Compound	Space group	Case	Theory	Remark	Result	experiment
Ta2S5	C2/m	-	PET-OMAD-S (machine-learned potential)	doubtful: it relaxed to a cell whose proportions differ from the given one's by over 8%	lowest q = 0 optical phonon frequency ν_opt (minus sign if imaginary) -58.74 1/cm	-
Ba3SnTi2O9	P4/mmm	-	PBE	-	lowest q = 0 optical phonon frequency ν_opt (minus sign if imaginary) -273.9 1/cm	-
CdZnTe2	P3m1	+0.5% biaxial strain in the (0001) plane	PBE	-	lowest q = 0 optical phonon frequency ν_opt (minus sign if imaginary) 34.03 1/cm	-
In2AlP2As	Cm	+1% [010] uniaxial strain	PBEsol	-	lowest q = 0 optical phonon frequency ν_opt (minus sign if imaginary) 59.74 1/cm	-
yttrium oxide iodide	P4/nmm	-	PBE+D3(BJ)	-	lowest q = 0 optical phonon frequency ν_opt (minus sign if imaginary) 55.23 1/cm; mean high-frequency relative permittivity 4.938; zero-frequency electronic refractive index (directional average) 2.222; refractive index difference ne − no -0.192	-
B2NP	R3m	-0.75% isotropic strain within the (0001) plane	PBE	-	lowest q = 0 optical phonon frequency ν_opt (minus sign if imaginary) 297.5 1/cm	-
fluorite-type tin(IV) oxide	-	-	PET-MAD-S 1.6 (machine-learned potential)	-	lowest q = 0 optical phonon frequency ν_opt (minus sign if imaginary) 310.0 1/cm	-
BVC2	R3m	-	MACE-MPA-0 (machine-learned potential)	-	lowest q = 0 optical phonon frequency ν_opt (minus sign if imaginary) 97.70 1/cm	-
CrMoN2	R-3m	-	MACE-MPA-0 (machine-learned potential)	not the ground state	lowest q = 0 optical phonon frequency ν_opt (minus sign if imaginary) -77.81 1/cm	-
hcp elemental thallium	-	-	LDA	-	lowest q = 0 optical phonon frequency ν_opt (minus sign if imaginary) 33.54 1/cm	-
CoCu2Al2	R3m	-	EAM (force field)	-	lowest q = 0 optical phonon frequency ν_opt (minus sign if imaginary) 59.80 1/cm	-
ordered Al0.75In0.25P	P-43m	+1% (001) biaxial strain, out-of-plane dimension fixed	PBEsol	-	lowest q = 0 optical phonon frequency ν_opt (minus sign if imaginary) 94.35 1/cm	-
Cd2NF	P-3m1	-	PET-MAD-S 1.6 (machine-learned potential)	-	lowest q = 0 optical phonon frequency ν_opt (minus sign if imaginary) -125.7 1/cm	-
Y2O2Te	I4/mmm	-1% biaxial strain in the (001) plane	PBEsol	-	lowest q = 0 optical phonon frequency ν_opt (minus sign if imaginary) 77.50 1/cm; mean high-frequency relative permittivity 7.369; zero-frequency electronic refractive index (directional average) 2.715; refractive index difference ne − no -0.399	-
Li4PdCdGa2	R3m	-	PET-OMAD-S (machine-learned potential)	-	lowest q = 0 optical phonon frequency ν_opt (minus sign if imaginary) 69.12 1/cm	-
InBN2	P-6m2	-	LDA	-	lowest q = 0 optical phonon frequency ν_opt (minus sign if imaginary) -305.7 1/cm	-
Pt5S4	P21/c	-	PET-OMAD-S (machine-learned potential)	-	lowest q = 0 optical phonon frequency ν_opt (minus sign if imaginary) 51.81 1/cm	-
Ce2S2Te	P-3m1	-	PBE	-	lowest q = 0 optical phonon frequency ν_opt (minus sign if imaginary) 71.68 1/cm	-
cadmium(II) telluride	-	-2% isotropic strain within the (001) plane	PBEsol	-	lowest q = 0 optical phonon frequency ν_opt (minus sign if imaginary) 143.5 1/cm	-
Ti2Se3S3	-	sheet	PBE	-	lowest q = 0 optical phonon frequency ν_opt (minus sign if imaginary) -35.61 1/cm	-
In2GaAs3	Imm2	+1% isotropic strain within the (001) plane	PBE	-	lowest q = 0 optical phonon frequency ν_opt (minus sign if imaginary) 53.30 1/cm	-
InBP2	P-4m2	+3% isotropic strain within the (001) plane	PBE	-	lowest q = 0 optical phonon frequency ν_opt (minus sign if imaginary) 121.1 1/cm	-
L10 TiGa	-	+2.4% (001) biaxial strain, out-of-plane dimension fixed	r2SCAN	-	lowest q = 0 optical phonon frequency ν_opt (minus sign if imaginary) 190.6 1/cm	-
Ta2NbSbO10	Amm2	-	PET-MAD-S 1.6 (machine-learned potential)	-	lowest q = 0 optical phonon frequency ν_opt (minus sign if imaginary) 50.34 1/cm	-
GaAlSbBi	Pmm2	-	PBE	-	lowest q = 0 optical phonon frequency ν_opt (minus sign if imaginary) 45.14 1/cm	-
BaFBr	P4/nmm	at the lattice parameters of BaFCl	PBEsol	-	lowest q = 0 optical phonon frequency ν_opt (minus sign if imaginary) 78.33 1/cm; mean high-frequency relative permittivity 3.539; zero-frequency electronic refractive index (directional average) 1.881; refractive index difference ne − no -0.025	unstrained BaFBr (P4/nmm): refractive index = 1.724 (powder, at 589 nm, along c, grain immersion in white light)
MgSb2O5	Cmcm	-	MACE-MPA-0 (machine-learned potential)	-	lowest q = 0 optical phonon frequency ν_opt (minus sign if imaginary) -204.8 1/cm	-
platinum disulphide	P-3m1	+2% isotropic strain within the (0001) plane	r2SCAN+rVV10	doubtful: it relaxed to a cell whose proportions differ from the given one's by over 8%	lowest q = 0 optical phonon frequency ν_opt (minus sign if imaginary) 293.4 1/cm	-
hexagonal Na3Sb	P63/mmc	+1.5% biaxial strain in the (0001) plane	PBEsol	-	lowest q = 0 optical phonon frequency ν_opt (minus sign if imaginary) 45.22 1/cm	-
TiPd2Hg	Fm-3m	on the lattice of TiPd2Zn	PBEsol	-	lowest q = 0 optical phonon frequency ν_opt (minus sign if imaginary) 157.4 1/cm	-
ordered Hf0.5Ti0.5Ge	P2_1/m	-	PET-MAD-S 1.6 (machine-learned potential)	-	lowest q = 0 optical phonon frequency ν_opt (minus sign if imaginary) 81.53 1/cm	-
anatase titanium(IV) oxide	-	-1.2% [001] uniaxial strain	Buckingham (force field)	-	lowest q = 0 optical phonon frequency ν_opt (minus sign if imaginary) 227.9 1/cm	-